[r2SCAN] Nb4C2N (space group I4/mmm): atomic volume = 12 A^3/atom
[r2SCAN] pyrite-type RhTe2: atomic volume = 23 A^3/atom [expt.: volume = 22.27 Å³/atom (diffraction)]
[revTPSS] Pt4ZnAl4Si3 (space group R3m): atomic volume = 16 A^3/atom
[r²SCAN+rVV10] La2YMgO5Cl (space group No. 14): atomic volume = 16 A^3/atom
[r2SCAN] W2Mo2Si8H (space group No. 35), no spin: atomic volume = 13 A^3/atom
[r2SCAN] Mn6Ti2N7 (space group No. 123): atomic volume = 10 A^3/atom
[r²SCAN+rVV10] CsTa8Te12 (space group No. 2): atomic volume = 35 A^3/atom
[r2SCAN] Hf3WOs2N (space group Fd-3m): atomic volume = 16 A^3/atom
[r2SCAN] HfZr2N2 (space group R-3m): atomic volume = 14 A^3/atom
[r2SCAN] Ba3Ir2O9 (space group No. 164): atomic volume = 15 A^3/atom
[HSE06] Ra2MgH2S2 (space group No. 139): atomic volume = 23 A^3/atom
[PBEsol] CsYSc4Zr2N8 (space group R-3m): atomic volume = 13 A^3/atom
[r²SCAN+rVV10] Bi2SiO4(SO4) (space group No. 82): atomic volume = 12 A^3/atom
[r2SCAN] Ba2Al2Si2O8Te (space group No. 148): atomic volume = 19 A^3/atom
[r2SCAN] sulvanite-type Cu3NbTe4: atomic volume = 26 A^3/atom
[r²SCAN+rVV10] TlSe-type TlInSe2: atomic volume = 28 A^3/atom [expt.: volume = 27.90 Å³/atom (diffraction)]
[r²SCAN+rVV10] BaB3 (space group No. 123), no spin: atomic volume = 16 A^3/atom
[LDA] Fe2Ni6P (space group Cmmm): atomic volume = 11 A^3/atom
[r²SCAN+rVV10] K2HgTiTe4 (space group No. 121): atomic volume = 33 A^3/atom
[r²SCAN+U] Mg2VO3 (space group No. 164): atomic volume = 10 A^3/atom
[r2SCAN] MoB2 (space group No. 12): atomic volume = 9 A^3/atom [expt.: MoB2 (P6/mmm): volume = 8.36 Å³/atom (diffraction)]
[r²SCAN+rVV10] Sn3Sb2Te3 (space group No. 160): atomic volume = 32 A^3/atom
[r2SCAN] TiNb3Al8 (space group No. 99): atomic volume = 16 A^3/atom
[r2SCAN] MgCuZn (space group No. 74): atomic volume = 15 A^3/atom
[r2SCAN] Ir6ZnAl5 (space group Cmmm): atomic volume = 13 A^3/atom
[r²SCAN+U] WO3 (space group P63cm): atomic volume = 15 A^3/atom [expt.: WO3 (P21/c): volume = 13.22 Å³/atom (diffraction)]
[r2SCAN] AgCu4ZnO8 (space group No. 12): atomic volume = 11 A^3/atom
[r2SCAN] PdIr2O6 (space group P42/mnm): atomic volume = 11 A^3/atom
[r2SCAN] Ti5Ag4 (space group P4/nmm): atomic volume = 17 A^3/atom
[r2SCAN] Mg5Ta4O15 (space group No. 1): atomic volume = 11 A^3/atom
[r²SCAN+U] Mn5O8 (space group No. 186): atomic volume = 11 A^3/atom [expt.: Mn5O8 (C2/m): volume = 10.42 Å³/atom (diffraction)]
[r2SCAN] Sc3Sb2N2 (space group No. 166): atomic volume = 18 A^3/atom